Simulation summary

At the MGGAC level, rhombohedral ZnAlAsS in R3m (+3% equibiaxial strain in (10-10), other strain components zero) shows a calculated energy gap of 2.16 eV.
According to r²SCAN, trigonal NbTi3Sb2P2 in P3m1 (ε_[0001] = +3%, uniaxial) has a mean transverse strain ε_trans of -0.991 %.
According to r²SCAN+rVV10, trigonal Sn3BiSbSe6 in P312 has a D(E) averaged from about 0.4 eV below to about 0.4 eV above EF of 0.141 states/eV per atom.
According to HSE, rhombohedral ordered Ba0.5Ca0.5S in R-3m (+1.6% biaxial strain parallel to (0001)) has a calculated min. direct gap of 3.560 eV, a strain energy of 3.877 meV per atom and an average in-plane stress (tensile positive) of 1.374 GPa.
Measurements on MoAlB (Cmcm) find a resistivity of 34.4 μΩ cm (ceramic, hot-pressed, up to 96.7% dense). According to GGA-PBEsol, MoAlB MAB phase has an electron-phonon resistivity at 300 K of 20.5 micro-ohm cm.
According to GGA-PBEsol, Hf2WCu in P4/mmm (on the lattice of Ti2WCu) has a D(E) averaged from about 0.2 eV below to about 0.2 eV above EF of 0.745 states/eV per atom and an average vF of 4.660 10⁵ m/s.
At the GGA-PBEsol level, orthorhombic ordered LaZn2Al0.5Ga1.5 in C222 shows a bulk modulus B of 81 GPa.
At the MACE-MPA-0 (machine-learned potential) level, orthorhombic TiNi5 in Cmmm (ε_[001] = -3%, uniaxial) shows an average volume per atom of 11.4 Å³ per atom.
At the HSE level, orthorhombic SrScGa2 in Amm2 (remark: doubtful: it includes the strain energy of another functional's geometry) shows a heat of formation of -0.40 eV/atom.
According to GGA-PBEsol, rutile VO2 in P42/mnm (at 4.5 GPa) has a net magnetization of 0.33 μB/atom.
According to LDA+U, tetragonal BaRhGa in P4/nmm (constrained to the SrRhGa lattice) has a calculated energy gap of 0.00 eV.
At the r²SCAN level, hexagonal ScTa5 in P-62m shows a mass density of 13.72 g cm⁻³, a nearest-neighbor distance averaged over all atoms of 2.933 Å, an a-axis lattice constant of 5.189 Å, a unit-cell edge length c of 4.929 Å and a ⟨dNN⟩ (Ta site, 12-fold coordination) of 2.998 Å.
At the TASK level, RbIrS2 in R3m shows a directionally averaged hole effective mass (harmonic mean) of 0.955 mₑ.
According to GGA-PBEsol, hexagonal NbSe2 in P63/mmc has a product of resistivity and electron mean free path along the c direction of 34.02 10⁻¹⁶ Ω m².
In experiments on unstrained Bi2O2Se (I4/mmm), the volume is 18.49 Å³/atom (diffraction). According to PET-OMat-S (machine-learned potential), tetragonal Bi2O2Se in I4/mmm (ε_[100] = +0.5%, uniaxial) has an average volume per atom of 19.1 Å³ per atom.
At the HSE level, trigonal RbCu3OSe in P3m1 shows an average volume per atom of 24.9 Å³ per atom.
According to HSE, tetragonal CsRbAgCl7 in I-4m2 has a calculated energy gap of 1.69 eV.
According to r²SCAN, orthorhombic CuGaSeTe in I212121 (+1.6% biaxial strain parallel to (100)) has an a-axis lattice constant of 5.714 Å, a lattice parameter b of 5.938 Å, a unit-cell edge length c of 11.73 Å, a mass density of 5.673 g cm⁻³, a nearest-neighbor distance averaged over all atoms of 2.488 Å and a shortest bond length from Ga to its first coordination sphere of 2.481 Å.
According to GGA-PBEsol, L12 Ni3Sn has a D(E) averaged from about 0.2 eV below to about 0.2 eV above EF of 0.697 states/eV per atom and an average vF of 1.500 10⁵ m/s.
According to r²SCAN, MoCoRh5Ge in Pmmm has a D(E) averaged from about 0.2 eV below to about 0.2 eV above EF of 0.654 states/eV per atom.
At the WC level, orthorhombic CuTe2 in Pnnm shows a D(E) averaged from about 0.2 eV below to about 0.2 eV above EF of 0.558 states/eV per atom.
According to GGA-PBEsol, trigonal K2RuO2F in P-3m1 has a D(E) averaged from about 0.2 eV below to about 0.2 eV above EF of 0.582 states/eV per atom, a spin polarization near the Fermi level of -30.33 %, an arithmetic mean of the Voigt and Reuss shear moduli of 45.69 GPa, a polycrystalline Young's modulus (Hill) of 118.0 GPa, an elastic constant C11 of 171.0 GPa and an elastic constant C12 of 74.21 GPa.
According to optB88-vdW, tetragonal Sr2PtH4 in I4/mmm (remark: without LO-TO splitting) has a maximum zone-center phonon frequency (no LO-TO splitting) of 1981 1/cm.
At the DFT-LDA level, 2H-CrS2 in P63/mmc (remark: without LO-TO splitting) shows a maximum zone-center phonon frequency (no LO-TO splitting) of 532 1/cm.